Calculated properties

[r2SCAN+U] Pa4Cu2O11 (space group C2/c): volume = 16 Å³/atom
[vdW-DF-cx] SrSbF (space group P21/m): volume = 25 Å³/atom
[r2SCAN] Al3GaBa2S8 (space group Pm): volume = 26 Å³/atom
[r2SCANh] Ti7SiO16 (space group R32): volume = 9 Å³/atom
[r2SCAN+rVV10] CaBaSi (space group F-43m): volume = 37 Å³/atom
[r2SCAN] ThRuAsO (space group P4/nmm): volume = 17 Å³/atom
[r2SCAN+rVV10] NiAs-type SnIr: volume = 19 Å³/atom; vs experiment: volume = 19.05 Å³/atom (diffraction)
[PBEsol] Hf2O (space group P-3m1): volume = 15 Å³/atom
[r2SCAN] KGeNbO5 (space group Pna2_1): volume = 16 Å³/atom
[r2SCAN] Ta3V5N10 (space group Cmcm): volume = 10 Å³/atom
[r2SCAN+rVV10] SnBeLi2Te4 (space group Pm): volume = 27 Å³/atom
[r2SCAN+rVV10] CsScP2Se6 (space group P213): volume = 30 Å³/atom
[r2SCAN] Fe2Ca11N10 (space group Cm): volume = 17 Å³/atom
[r2SCAN+D4] β-GaS (space group P63/mmc): volume = 22 Å³/atom; vs experiment: volume = 21.57 Å³/atom (diffraction)
[r2SCAN] Rb6NaYZr2As6 (space group Ibam): volume = 36 Å³/atom
[r2SCAN] In2AgLa3Se8 (space group I-42d): volume = 28 Å³/atom